First-principles data

We ran DFT-r2SCAN on a Tm₆Ni₂Hg(101) slab [Immm, No. 71] (no spin) and found that its vacuum work function is 3.54 eV.
When elpasolite Cs2KScCl6 [Fm-3m] is calculated with DFT-r2SCAN, the atomic volume is 32.5 A^3/atom.
Experimentally, GeTe (R3m) has a formation enthalpy of -7.8 kcal/mol (298 K). When rhombohedral germanium telluride is calculated with r²SCANh, the E_f is -0.02 eV/atom.
We ran r²SCAN+DMFT at 600 K with a fixed double counting on Fe7Ge [R-3m] (double counting: fixed, bands: r2scan, kelvin: 600) and found that its minimum of the magnetic-ion character at the VBM and at the CBM (DMFT, 0 if gapless or if the gap is set by a wide band) is 0.00 % and its site-averaged persistent magnetic moment μ_Fe in DMFT is 1.63 μB.
We ran DFT-r2SCAN on Nd₃RuO₇ [Amm2, No. 38] and found that its E_f is -2.92 eV/atom.
When Mg₂Cd₃TeS₄ [I4̄m2, No. 119] is calculated with a photovoltaic cell's simulation (drift-diffusion, with HSE06's gap and AMSET on r²SCAN's bands), the η_cell under lamp irradiation is 22.7 %, the J–V curve fill factor under lamp irradiation is 75 %, the Isc per watt of incident lamp light is 423 mA/W and the Voc (lamp illumination) is 0.72 V.
When DyCuAl [P6̄2m, No. 189] is calculated with DFT-r2SCAN, the E_f is -0.50 eV/atom.
When Ca2Pd3Si5 [Ibam] is calculated with DFT-r2SCAN, the atomic volume is 17.2 A^3/atom.
We ran revTPSS on Nb₂Ni₃Ge [P6₃/mmc, No. 194] (remark: the magnetic order is undecided) and found that its magnetization M is 0.32 μ_B/atom.
In the lab, SiP2 (Pa-3) shows a volume of 15.28 Å³/atom (diffraction). When orthorhombic SiP2 [Pbam] is calculated with r²SCAN+rVV10, the atomic volume is 20.7 A^3/atom.
When HfSnF6 [Fm-3m] is calculated with DFT-HSE06, the calculated VBM–CBM gap is 5.76 eV.
We ran r²SCAN+DMFT at 600 K with a fixed double counting, paramagnetic on ZrTiC₂ [R3̄m, No. 166] and found that its paramagnetic DMFT band gap is 0.0 eV, its m*/m_band (DMFT) is 1.02, its electronic specific heat coefficient γ per formula unit from dynamical mean-field theory is 1.3 mJ/(mol K²), its largest equal-time local moment along one axis in DMFT is 1.45 μB and its largest long-time local moment (z component, paramagnetic DMFT) is 0.01 μB.
In the lab, La3CuSnSe7 (P63) shows a density of 6.1208 g/cm³ (hexagonal, calculated from X-ray cell). We ran DFT-HSE06 on La₃CuSnSe₇ [P6₃, No. 173] and found that its calculated Eg^dir is 2.31 eV, its ρ_calc is 6.02 g/cc and its decomposition energy (negative if stable) is -36 meV atom⁻¹.
When MgIn₂Se₂S₂ [R3̄m, No. 166] is calculated with a fit to the RPA's screening (on r²SCAN's bands), the range-separation parameter μ is 1.19 Å⁻¹.
When Dy₄Mg₃Co₂ [P2/m, No. 10] is calculated with DFT-r2SCAN, the shear elastic modulus is 25 GPa and the Young's modulus is 64 GPa.
We ran the RPA on a reaction (on r²SCAN's orbitals) on Sc2Ni2Sn [Cmmm] (reaction: uptake_H2) and found that its exothermicity of H₂ uptake (RPA) is 1.60 eV per molecule.